DFT results

crystal, symmetry, system, method, remark, result, experiment
GeBi2Te4, R-3m, "+1.5% uniaxial strain along [1-100], other dimensions held", GFN1-xTB (tight binding), without LO-TO splitting, highest zone-center phonon 180 cm⁻¹, "unstrained GeBi2Te4 (R-3m): highest zone-centre phonon = 152 cm⁻¹ (single crystal, 300 K, Raman scattering)"
Nb4Ti3Mo2, P-3m1, -, LAK, -, computed band gap 0.00 eV, -
Sr2NiCuSb2, P-6m2, +1.2% biaxial strain in the (0001) plane, HSE06, -, volume 26.3 Å³ per atom, -
NbCo2Ni, P4/mmm, -, r2SCAN, without LO-TO splitting, highest zone-center phonon 273 cm⁻¹, -
CsRbGeCl4, I4mm, -, LDA, -, volume 30.1 Å³ per atom, -
Cs2GeCl5Br, I4mm, [110] axis strained uniaxially by +1.6%, PBEsol+D3, -, computed smallest direct gap 1.236 eV, -
ScZrN, P-6m2, -0.75% biaxial strain in the (11-20) plane, HSE06, -, volume 15.6 Å³ per atom, -
CsRb2Ir3S6, Cm, ε_biax = -2% in the (001) plane, HSE06, -, computed band gap 2.34 eV, -
Na2PbGeSe4, Cm, -, PET-MAD-S 1.6 (machine-learned potential), -, formation energy -0.83 eV per atom, -
Li2RhIn, F-43m, -, LDA, -, volume 14.6 Å³ per atom, -
HfCo3, Pm-3m, -, PET-OMat-S (machine-learned potential), -, bulk modulus 166 GPa, -
VTaNbC3, P4mm, -, r²SCAN+rVV10, -, density of states within about 0.4 eV of the Fermi level 0.439 states/eV per atom, -
InGa5PAs5, P3m1, -, PBEsol, without LO-TO splitting, highest zone-center phonon 351 cm⁻¹, -
VIrNi, P63/mmc, -, SevenNet-0 (machine-learned potential), -, bulk modulus 212 GPa, -
cubic diamond (C), -, -, PBEsol, -, computed smallest direct gap 5.562 eV, "smallest direct gap = 7.4 eV (diamond, 298 K)"
FeCu2Ga4, I4/mmm, -1% biaxial strain in the (100) plane, SG4, -, computed band gap 0.00 eV, -
PbSi4C3Ge2, Cm, -, r2SCAN, -, density of states within about 0.2 eV of the Fermi level 0.088 states/eV per atom, -
NaCrTiS4, Cm, -, HLE17, -, magnetic moment 0.43 μB per atom, -
Ca2PdNiZn, Imm2, at 10 GPa, vdW-DF-cx, -, density of states within about 0.2 eV of the Fermi level 0.444 states/eV per atom, -
V2CoSi2, Immm, -, mBEEF, -, density of states within about 0.2 eV of the Fermi level 0.736 states/eV per atom, -
Ti2Sn, P63/mmc, P = 12 GPa, r2SCAN, -, change in volume -7.904 %, -
YZn2Al, R-3m, -, r2SCAN, -, resistivity from phonons at 300 K (in the basal plane) 22.32 μΩ cm; resistivity from phonons at 300 K (along c) 28.38 μΩ cm; electron-phonon coupling constant λ 0.552; electrons' mean free path at 300 K 5.334 nm, -
Ca2Ni, I4/mcm, -, PET-OMat-S (machine-learned potential), -, bulk modulus 35 GPa, -
MgTi3C, Pm-3m, -, PBEsol, -, bulk modulus 141 GPa, -